chromium(III) tantalate [I41md], (110) slab, 4.7 Å film by PBEsol -> average nearest-neighbor distance 1.869 Å, separation of the film's two opposite outermost atomic planes 4.265 Å, minimum distance between any two atoms 1.857 Å
γ-sodium aluminum dioxide by PBEsol -> mean atomic volume 12.6 Å^3/atom
zincblende mercury(II) selenide [F-43m], (110) slab, 10.9 Å film by rSCAN (remark: doubtful: it includes the strain energy of another functional's geometry) -> surface energy 0.20 J/m²
aluminium nitride, In at the Al position, 1 in 18 by HSE06@PBE -> computed width of the largest electronic gap close to E_F 4.986 eV, computed electronic gap between occupied and empty levels 4.986 eV [measured: undoped AlN (wurtzite, P63mc): band gap = 6.2 eV (298 K)]
InGaSSe [P3m1], neutral In vacancy (next to 1 Ga and 3 S), 32-atom cell by r2SCAN+D3(BJ)-ATM (remark: doubtful) -> total magnetic moment per cell 0.981 μ_B
ThCr2Si2-type BaCo2As2 [I4/mmm] by PBE -> lattice parameter a 3.989 Å, c lattice constant 12.58 Å, ρ_calc 6.720 g/cm^3, average nearest-neighbor distance 2.550 Å, minimum distance between any two atoms 2.331 Å [measured: a = 3.958, c = 12.67 Å (ThCr2Si2-type tetragonal, x-ray diffraction)]
Mg3AsBi [Pm] by PET-MAD-S 1.6 (machine-learned potential) -> mean atomic volume 27.1 Å^3/atom
chalcopyrite BeSnAs2 [I-42d], (110) slab, 15.8 Å film by r2SCAN -> average nearest-neighbor distance 2.343 Å, separation of the film's two opposite outermost atomic planes 14.46 Å, minimum distance between any two atoms 2.213 Å
ordered Si0.5Ge2.5N4 [Pm], neutral Ge vacancy (site 1 of 5), 28-atom cell by r2SCAN -> total magnetic moment per cell 4 μ_B, maximum local spin moment 0.398 μ_B
B2 HfCo [Pm-3m], (110) surface, 13.2 Å film by r2SCAN (remark: not the ground state; doubtful) -> vacuum work function 4.12 eV
CaF2-type cobalt disilicide, (110) slab, 9.4 Å film by PBEsol -> DOS near E_F (about ±0.2 eV) 0.532 states/eV per atom
LiZnPS4 [I-4], (100) surface, 11.4 Å film by HSE06@PBE -> computed minimum direct energy gap 3.907 eV
MoVS3Se [P3m1], neutral vanadium vacancy, 24-atom cell, from the pure elements by LDA (remark: doubtful: it includes the strain energy of another functional's geometry) -> formation energy 5.57 eV
MnZn3S4 [Pm-3m] by LDA -> mean atomic volume 15.2 Å^3/atom
L11 NiCu by PBEsol -> lattice parameter a 2.473 Å, c lattice constant 12.20 Å, ρ_calc 9.422 g/cm^3, average nearest-neighbor distance 2.473 Å, minimum distance between any two atoms 2.473 Å
monoclinic hafnium(IV) oxide [P21/c], (010) slab, 7.8 Å film by PET-OMAD-S+D3(BJ) (machine-learned potential) -> surface energy 3.21 J/m²